{"formula": "TaVMoO8", "sg": "Cm, no. 8", "case": "ε_biax = -1.5% in the (100) plane", "xc": "PET-OMat-S (machine-learned potential)", "volume per atom [Å³/atom]": 13}
{"formula": "Cu2MgHfO4", "sg": "P-3m1, no. 164", "case": "fixed Cu2CdHfO4 cell", "xc": "hybrid DFT (HSE06)", "calculated smallest direct gap [eV]": 0.633}
{"formula": "TiSTe", "case": "two-dimensional structure, uniaxial ε = +3% along the shortest lattice translation", "xc": "BLYP", "remark": "doubtful: the gap is so narrow that the bands may be crossed or inverted", "calculated smallest direct gap [eV]": 0.300}
{"formula": "WMoSe2Te2", "sg": "P3m1, no. 156", "case": "uniaxial strain ∥ [1-100]: -0.8%", "xc": "MACE-MPA-0+D3(BJ) (machine-learned potential)", "remark": "without LO-TO splitting", "highest optical phonon frequency at Γ [cm-1]": 311}
{"formula": "HgIn", "sg": "R-3m", "case": "+2.4% biaxial strain in the (0001) plane, other dimensions held", "xc": "DFT (r2SCAN)", "remark": "doubtful: the k-mesh, or the interpolation on it, may be too coarse", "E(ε) − E(0) [meV per atom]": 5.658, "mean in-plane stress σ_∥ (positive = tensile) [GPa]": 1.344}
{"formula": "AlYO3", "sg": "P3m1", "case": "at 6 GPa", "xc": "rSCAN", "calculated energy band gap [eV]": 3.9}
{"formula": "TaRuO4", "sg": "P21/c", "xc": "MACE-MPA-0 (machine-learned potential)", "Hill-averaged shear modulus G_H [GPa]": 90.97, "Hill-averaged Young's modulus [GPa]": 243.4, "Poisson's ratio (Voigt–Reuss–Hill average)": 0.338, "v_L (polycrystal) [km s⁻¹]": 6.395, "aggregate shear-wave velocity V_S [km s⁻¹]": 3.167, "Debye temperature from elastic wave velocities [K]": 482.4}
{"formula": "La2CoZrO6", "sg": "P4/mmm, no. 123", "case": "fixed La2CoTiO6 cell", "xc": "DFT (PBEsol)", "calculated energy band gap [eV]": 0.0}
{"formula": "Cd2Zn8S8TeSe", "sg": "Pm, no. 6", "case": "uniaxial strain ∥ [100]: -0.75%", "xc": "DFT (PBEsol)", "volume per atom [Å³/atom]": 21}
{"formula": "HfTaC2", "sg": "R-3m, no. 166", "case": "ε_biax = -1% in the (0001) plane", "xc": "MACE-MPA-0 (machine-learned potential)", "volume per atom [Å³/atom]": 12}
{"formula": "LaGa2", "sg": "P6/mmm, no. 191", "case": "ε_biax = +0.75% in the (0001) plane", "measured": "unstrained LaGa2 (P6/mmm): volume 23.79 Å³/atom (diffraction)", "xc": "PET-OMat-S (machine-learned potential)", "volume per atom [Å³/atom]": 24}
{"formula": "Ta2VC3", "sg": "P-3m1, no. 164", "xc": "DFT (PBEsol)", "average DOS within approximately ±0.2 eV of the Fermi level [states/eV per atom]": 0.405}
{"formula": "TiS2", "sg": "P-3m1", "case": "+3% biaxial strain in the (0001) plane", "xc": "PW91", "remark": "doubtful", "average DOS within approximately ±0.2 eV of the Fermi level [states/eV per atom]": 0.146}
{"formula": "Ga3B2As4Sb", "sg": "R3m, no. 160", "case": "ε_biax = -1% in the (0001) plane", "xc": "PET-OMAD-S (machine-learned potential)", "volume per atom [Å³/atom]": 20}
{"formula": "MoReS4", "sg": "P-3m1, no. 164", "case": "at 4 GPa", "xc": "PBE+D3(BJ)", "volume per atom [Å³/atom]": 16}
{"formula": "HgZnSSe", "sg": "Pmm2", "xc": "Stillinger-Weber (force field)", "minimum optical phonon frequency ω_min at the Γ point (imaginary modes negative) [cm-1]": 96.50}
{"formula": "germanium(IV) oxide (GeO2)", "sg": "C2/c, no. 15", "case": "ε_biax = +1% in the (001) plane", "measured": "unstrained GeO2 (rutile, P42/mnm): band gap 4.68 eV", "xc": "PBEsol+D3(BJ)", "calculated energy band gap [eV]": 3.5}
{"formula": "Cu", "sg": "Fm-3m", "measured": "volume 11.60 Å³/atom (diffraction)", "xc": "RPBE", "volume per atom [Å³/atom]": 12}
{"formula": "VTaGe4", "sg": "Pmc2_1, no. 26", "xc": "PET-OMat-S (machine-learned potential)", "Hill-averaged shear modulus G_H [GPa]": 81.66, "Hill-averaged Young's modulus [GPa]": 204.5, "Poisson's ratio (Voigt–Reuss–Hill average)": 0.252, "v_L (polycrystal) [km s⁻¹]": 5.287, "aggregate shear-wave velocity V_S [km s⁻¹]": 3.044, "Debye temperature from elastic wave velocities [K]": 396.1}
{"formula": "PbHgSe2", "sg": "Cm, no. 8", "xc": "mBJ", "CBM effective mass [mₑ]": 0.48}
{"formula": "BeGeAs2", "sg": "R3m, no. 160", "xc": "DFT (LDA)", "volume per atom [Å³/atom]": 19}
{"formula": "W3Mn2C", "sg": "R32, no. 155", "xc": "DFT (PBE)", "net spin moment [Bohr magnetons per atom]": 0.2}
{"formula": "SnGeSi4N8", "sg": "Pm, no. 6", "case": "ε_biax = +3% in the (001) plane", "xc": "GFN1-xTB (tight binding)", "remark": "doubtful", "directionally averaged hole effective mass (harmonic mean) [mₑ]": 2.460}
{"formula": "SbB5N6", "sg": "Amm2", "xc": "PBE+D3(BJ)", "volume per atom [Å³/atom]": 10}